{"formula": "ZnPt₂In", "sg": "No. 25", "case": "-0.5% biaxial strain parallel to (010)", "xc": "hybrid DFT (HSE06)", "lowest Γ-point phonon frequency excluding acoustic modes (imaginary reported as negative) [cm-1]": 29.22}
{"formula": "VNi₆Bi", "sg": "No. 123", "xc": "DFT (r2SCAN)", "V/N [Å³ per atom]": 12.3}
{"formula": "Li3Ag2HgAt6", "sg": "P31m", "xc": "PET-MAD-S 1.6 (machine-learned potential)", "remark": "without LO-TO splitting", "maximum zone-center phonon frequency (no LO-TO splitting) [cm-1]": 262}
{"formula": "Al₂BAs₃", "sg": "No. 156", "case": "at a pressure of 4.5 GPa", "xc": "DFT (r2SCAN)", "volumetric change [%]": -4.692}
{"formula": "Ba₂Sb₂O₅", "sg": "No. 14", "xc": "DFT (r2SCAN)", "remark": "without LO-TO splitting", "maximum zone-center phonon frequency (no LO-TO splitting) [cm-1]": 657}
{"formula": "tellurium (Te)", "sg": "No. 148", "case": "at a pressure of 1 GPa", "lab value": "Te (hcp) at ambient pressure: density 6240 kg/m³", "xc": "hybrid DFT (HSE06)", "cell length a [angstrom]": 12.22, "unit cell dimension c [angstrom]": 4.805, "mass per unit volume [g/cc]": 6.133, "avg. NN distance rNN [angstrom]": 2.799, "minimum distance from Te to its nearest neighbors [angstrom]": 2.799, "distance from tellurium to the furthest atom in its first coordination sphere [angstrom]": 3.507}
{"formula": "gallium vanadate (GaVO₄)", "sg": "No. 12", "xc": "DFT (LDA)", "calculated bandgap energy [eV]": 2.23}
{"formula": "Zr₂PdBi₃", "sg": "No. 115", "xc": "PET-MAD-S 1.6 (machine-learned potential)", "C44 [GPa]": 17.83, "νH": 0.344, "isotropic aggregate VP [km/s]": 3.418, "aggregate shear-wave velocity VS [km/s]": 1.666, "elastic-constant Debye temperature TD [K]": 192.4}
{"formula": "Sb₂S₂Se", "sg": "No. 160", "xc": "DFT (LDA)", "V/N [Å³ per atom]": 23.7}
{"formula": "Ag₇Cu", "sg": "No. 225", "xc": "MACE-MPA-0 (machine-learned potential)", "remark": "without LO-TO splitting", "maximum zone-center phonon frequency (no LO-TO splitting) [cm-1]": 165}
{"formula": "Nb₂Se", "sg": "No. 129", "lab value": "Nb2Se (C2/m): volume 18.51 Å³/atom (diffraction)", "xc": "HSE06+D3(BJ)", "V/N [Å³ per atom]": 17.2}
{"formula": "K₂InI₅", "sg": "No. 5", "xc": "r²SCAN+D4", "remark": "without LO-TO splitting", "maximum zone-center phonon frequency (no LO-TO splitting) [cm-1]": 176}
{"formula": "AgCuHgSiS₄", "sg": "No. 82", "xc": "DFT (r2SCAN)", "remark": "doubtful", "lattice thermal conductivity κL along c at 300 K [W m-1 K-1]": 0.642}
{"formula": "MgPb3S4", "sg": "C2/m", "xc": "r²SCAN+rVV10+SOC", "calculated direct band gap [eV]": 1.105}
{"formula": "Cd₃MnSe₄", "sg": "No. 160", "xc": "DFT (r2SCAN)", "remark": "not the ground state", "V/N [Å³ per atom]": 28.0}
{"formula": "Cs₂AuAs", "sg": "No. 63", "xc": "hybrid DFT (HSE06)", "calculated bandgap energy [eV]": 1.47}